EAM (force field) run on L10 PtPd [P4/mmm], -0.5% biaxial strain in the (001) plane finished: volume = 14.7 Å³ per atom
PET-OMat-S (machine-learned potential) run on rhombohedral SrSnCSe [R3m, No. 160], pressure: 2 GPa finished: volume = 28.1 Å³ per atom
r2SCAN+rVV10 run on orthorhombic PbSnSSe [Amm2, No. 38], uniaxially strained by -2% along [100] finished: volume = 26.1 Å³ per atom
LAK run on trigonal Rh3Si2 [P-3m1, No. 164], -1% isotropic strain within the (0001) plane finished: volume = 14.2 Å³ per atom
PET-OMAD-S (machine-learned potential) run on SrCaCd4Sb4 [C2/m] finished: volume = 28.7 Å³ per atom
r²SCAN run on trigonal La2Y2Lu2O9 [P3m1, No. 156], uniaxially strained by -2.4% along [0001] finished: volume = 14.0 Å³ per atom
GGA-PBEsol run on monoclinic Al4P2AsSb [Cm, No. 8] finished: volume = 23.0 Å³ per atom
r²SCAN run on tetragonal Y3Si6N11 [P4bm, No. 100], +3% isotropic strain within the (001) plane finished: volume = 12.5 Å³ per atom
MACE-MPA-0 (machine-learned potential) run on tetragonal Sn2Si3Ge5 [I-4m2, No. 119], +3% isotropic strain within the (100) plane finished: volume = 25.3 Å³ per atom
GGA-PBEsol run on monoclinic Rb2GeSe3 [C2/m, No. 12], uniaxially strained by -0.8% along [001] finished: volume = 33.5 Å³ per atom [observed: unstrained Rb2GeSe3 (C2/m): volume = 33.99 Å³/atom (diffraction)]
GGA-PBE run on TiSi [Cmmm] finished: volume = 14.6 Å³ per atom
PW91 run on B2 ScAg [Pm-3m] finished: volume = 20.2 Å³ per atom [observed: volume = 19.86 Å³/atom (diffraction)]
GGA-PBEsol run on monoclinic Mg3CdO4 [C2/m, No. 12] finished: volume = 10.3 Å³ per atom
GGA-PBE run on orthorhombic TaNb2C3 [Immm, No. 71] finished: volume = 11.2 Å³ per atom
GGA-PBEsol run on hexagonal WN (tungsten mononitride) [P6_3mc, No. 186] finished: volume = 11.5 Å³ per atom [observed: WN (P-6m2): volume = 10.23 Å³/atom (diffraction)]
GGA-PBEsol run on orthorhombic Al3P2As [Imm2, No. 44], uniaxially strained by +1% along [001] finished: volume = 21.3 Å³ per atom
r²SCAN run on tetragonal RbKNb2O6 [P4/mmm, No. 123], uniaxially strained by +0.8% along [001] finished: volume = 13.0 Å³ per atom
GGA-PBEsol run on ferroelectric orthorhombic zirconium dioxide finished: volume = 11.3 Å³ per atom [observed: volume = 11.28 Å³/atom (diffraction)]
PET-OMat-S (machine-learned potential) run on cubic Cr3Si (trichromium silicide) [Pm-3n, No. 223], +2% isotropic strain within the (110) plane finished: volume = 11.8 Å³ per atom [observed: unstrained Cr3Si (Pm-3n): volume = 11.81 Å³/atom (diffraction)]
DFT-LDA run on trigonal TiTaTe4 [P-3m1, No. 164] finished: volume = 25.0 Å³ per atom
vdW-DF-cx run on hcp zinc, pressure: 2 GPa finished: volume = 13.5 Å³ per atom [observed: Zn (P63/mmc) at ambient pressure: volume = 15.21 Å³/atom (diffraction)]
rigid-ion Morse (force field) run on Mg5Zn3O8 [R3m], -1.5% biaxial strain in the (0001) plane finished: volume = 9.2 Å³ per atom
GGA-PBE run on C15b Laves phase MgCu4Sn finished: volume = 14.8 Å³ per atom
r2SCAN+D3(BJ) run on W3MoS4Te4 [Pm], +1% uniaxial strain along [010] finished: volume = 22.3 Å³ per atom